HgZnBiCl [P3m1] by DFT-PBE → volume 34.0 Å3/atom
ScAl2InO6 [R3], on the lattice of ScInGa2O6 by BLYP → calculated band gap 3.09 eV
defect chalcopyrite cadmium gallium telluride by DFT (LDA) → volume 30.1 Å3/atom; vs expt.: volume = 31.32 Å³/atom (diffraction)
defect chalcopyrite zinc gallium sulfide, +2% biaxial strain in the (001) plane by PET-OMAD-S+D3(BJ) (machine-learned potential) → energy difference ΔE with respect to the unstrained lattice 3.266 meV atom⁻¹, half-trace of the in-plane stress tensor (compression negative) 1.282 GPa